Simulation summary

1. Cu3AsS4 [P-43m]: r²SCAN volume 18.2 Å³/atom; vs measured: Cu3AsS4 (Pmn21): volume 18.27 Å³/atom (diffraction)
2. Ga2Al2BAs5 [R3m]: GFN1-xTB (tight binding) volume 20.9 Å³/atom
3. C5H10N2O5 [C2/c], at 1 gigapascals: rVV10 volume 8.2 Å³/atom; vs measured: C5H10N2O5 (C2/c) at ambient pressure: volume 8.90 Å³/atom (150 K, diffraction)
4. Rb3SbO4 [Imm2]: HSE06 volume 25.0 Å³/atom
5. In3S4 [R-3m]: rev-vdW-DF2 volume 22.5 Å³/atom; vs measured: In3S4 (Fd-3m): volume 22.02 Å³/atom (diffraction)
6. AlFeRuCu [F-43m]: PBEsol volume 12.4 Å³/atom
7. Co4EuP3 [P4/mmm]: MACE-MPA-0 (machine-learned potential) volume 14.3 Å³/atom
8. indium(I) oxide (In2O) [R-3m]: rev-vdW-DF2 (remark: doubtful: it relaxed to a cell whose proportions differ from the given one's by over 8%) volume 20.3 Å³/atom
9. Ag2Sb2SeS5 [Cm], at 6 gigapascals: r²SCAN volume 21.2 Å³/atom
10. LuMn6Se8 [Fm-3m], +1% uniaxial strain along [111]: PET-OMat-S (machine-learned potential) (remark: not the ground state) volume 29.8 Å³/atom
11. Rb4TeSSe4 [Cm], +0.8% equibiaxial strain in (100): HSE06 volume 36.2 Å³/atom
12. Mn3Si [Pm-3m]: r²SCAN volume 12.6 Å³/atom; vs measured: Mn3Si (Fm-3m): volume 11.71 Å³/atom (diffraction)
13. In2LuYO6 [P-3m1]: HSE06 volume 14.0 Å³/atom
14. hP12-tungsten diboride: HSE06 volume 9.1 Å³/atom; vs measured: volume 8.91 Å³/atom (diffraction)
15. WSSe [Pm]: r²SCAN+D3(BJ) volume 19.3 Å³/atom
16. Pb6Se5 [C2/m]: MACE-MPA-0 (machine-learned potential) volume 30.9 Å³/atom